When a neutral oxygen-site vacancy in TiCaO3 [R-3] is calculated with r²SCAN+U, the net magnetic moment of the vacancy supercell relative to the pristine supercell is 0.00 μB. We ran HSE06 on GaLiS2 [Pna21] and found that its theoretical E_g^dir is 4.30 eV. When it is measured, the optical gap is 4.02 eV (at 80 K, from a Tauc plot of absorption, on a single crystal). When Tl3AgTe2 [P21/c] is calculated with r²SCAN+rVV10, the net magnetic moment μ is 0.00 μB per atom. When VTa4Ge3 [I4/mcm] is calculated with r2SCAN, the mass density is 13.00 g/cm^3, the ΔE vs. competing phases is 10 meV per atom, the cohesive energy E_c is 6.44 eV per atom and the density of states at the Fermi level is 0.35 per eV per atom.